Simulation summary

Cl4GeSr (P21); HSE06; calculated minimum direct band gap 4.67 eV
Rb2Sn2O3 (R-3m); vdW-DF-cx; calculated minimum direct band gap 1.05 eV
RbGeBr3 (R3c); HSE06; calculated minimum direct band gap 1.67 eV
Li4SnS4 (I222); HSE06; calculated minimum direct band gap 2.69 eV [experiment: Li4SnS4 (orthorhombic, Pnma): band gap 3.54 eV]
Bi2S7Zr2 (R-3m); HSE06; calculated minimum direct band gap 1.55 eV
LiMgNaS2 (P3m1); HSE06; calculated minimum direct band gap 3.95 eV; ρ 2.01 g/cc; E_compound − E_competing phases -17 meV per atom
Bi2ILuO4 (P4/mmm); HSE06; calculated minimum direct band gap 2.74 eV
Cl2NbSe2 (C2/m); HSE06+D3; calculated minimum direct band gap 1.45 eV; ρ 4.85 g/cc; E_compound − E_competing phases -18 meV per atom
OPSmZn (P4/nmm); HSE06 (remark: 4f levels left out); calculated minimum direct band gap 1.65 eV
InK2O4Y (P2/m); HSE06; calculated minimum direct band gap 4.29 eV
mercury(II) orthoborate (R-3c); HSE06; calculated minimum direct band gap 4.16 eV
sodium hexachloropalladate(IV) (R-3); HSE06+D3; calculated minimum direct band gap 2.92 eV; ρ 3.01 g/cc; E_compound − E_competing phases 12 meV per atom
orthorhombic cadmium metastannate; HSE06; calculated minimum direct band gap 2.64 eV [experiment: band gap 3.0 eV (powder)]
BaBr2·2H2O (C2/c); r²SCAN; calculated minimum direct band gap 5.16 eV
LiP2S6Tl (P312); HSE06; calculated minimum direct band gap 1.59 eV
CaSnS3 (C2/c); HSE06; calculated minimum direct band gap 2.41 eV [experiment: CaSnS3 (orthorhombic, Pnma): band gap 1.72 eV (film)]
BaHo2O5Pd (P4/mbm); HSE06 (remark: 4f levels left out); calculated minimum direct band gap 4.01 eV
CuKNa2O2 (I4mm); HSE06; calculated minimum direct band gap 3.79 eV
cubic double perovskite AlO6SbSr2; HSE06; calculated minimum direct band gap 4.10 eV
Ba2HfS4 (I4/mmm); HSE06; calculated minimum direct band gap 1.78 eV
lizardite-1T (H4Mg3O9Si2); r²SCAN; calculated minimum direct band gap 5.08 eV
LiMgCl3 (C2/m); r2SCAN+rVV10; calculated minimum direct band gap 5.95 eV
rock-salt strontium polonide; HSE06; calculated minimum direct band gap 2.40 eV
Ca2H5KPd (I4/mcm); r²SCAN; calculated minimum direct band gap 1.93 eV
Cs2Se3Te (Pnma); HSE06; calculated minimum direct band gap 2.36 eV
Ba5Nb2O10 (P1); HSE06; calculated minimum direct band gap 4.28 eV
titanium oxyfluoride (C2); HSE06; calculated minimum direct band gap 4.24 eV
In2TeO6 (P312); HSE06; calculated minimum direct band gap 2.83 eV
spinel CdSe4Y2 (Fd-3m); HSE06; calculated minimum direct band gap 1.48 eV
MgInBr3 (Pnma); HSE06; calculated minimum direct band gap 2.88 eV
BaSbSe2F (P-1); HSE06; calculated minimum direct band gap 2.11 eV
LiS2Y (R-3m); HSE06; calculated minimum direct band gap 4.01 eV